Simulation summary

LaZnSi in I41md, (110) surface, 7.5 Å film; r²SCAN; DOS near E_F (about ±0.2 eV) 0.540 states/eV per atom
Ag₂SnSe₃ in Fdd2, Cd_Ag defect (site 1 of 3), sublattice concentration 1/8; PBEsol; a 8.539 Å; lattice constant b 25.61 Å; cell parameter along the c axis 11.97 Å; average of the 4 shortest interatomic distances from the doping site 2.670 Å; relative change in mean atomic volume 1.745 %
V₂AgO₆ in P-1; PBEsol; a 3.611 Å; lattice constant b 5.136 Å; cell parameter along the c axis 6.916 Å; calculated density 4.214 g/cm³; mean nearest-neighbour (NN) spacing 1.754 Å; shortest interatomic distance d_min 1.656 Å
Hf₂FeCu in Fm-3m; PET-OMat-S (machine-learned potential); E_f -0.21 eV atom⁻¹
NbW₂MoS₈ in P1, Ta_W defect (site 1 of 2), sublattice concentration 1/6; PBEsol (remark: doubtful: it includes the strain energy of another functional's geometry); substitutional energy -0.57 eV
TaNb₁₁ in Immm, (001) face, t_film = 4.9 Å; r2SCAN+SOC; work function 3.54 eV
LaCoIrGe₂ in I-4m2, neutral Co_Ge defect, 25-atom supercell; r²SCAN (remark: doubtful); avg. 1NN radial relaxation around the defect (+ outward, − inward) -0.067 Å; maximum host-atom displacement 0.121 Å
Cu₄TiGeSe₆ in Cm; PBEsol (remark: doubtful: it relaxed to a cell whose proportions differ from the given one's by over 8%); formation energy referenced to the Imm2 phases of Cu₂GeSe₃ and Cu₂TiSe₃ 1.448 meV atom⁻¹
FeAsO₄ in P-1; DD-r2SCANH; calculated widest band gap in the vicinity of the Fermi level 4.919 eV; calculated ε(lowest unoccupied) − ε(highest occupied) 4.919 eV; highest spin moment of any atom 4.121 Bohr magnetons; vs experimental value: FeAsO4 (P21/c): ordered moment = 4.01 μB (for Fe, 4.2 K, time-of-flight neutron powder diffraction)
Sb₄SiS₈ in F-43m; r²SCAN; hole eff. mass (directional harmonic avg.) 0.657 m0; median photon energy of the optical transitions 4.011 eV
CsAuTe₂Se in C2/c, (010) face, t_film = 13.2 Å; PBEsol; E_surf 0.12 J m-2
PbCd₃Se₄ in I-42m; DD-r2SCANH; calculated E_g 2.08 eV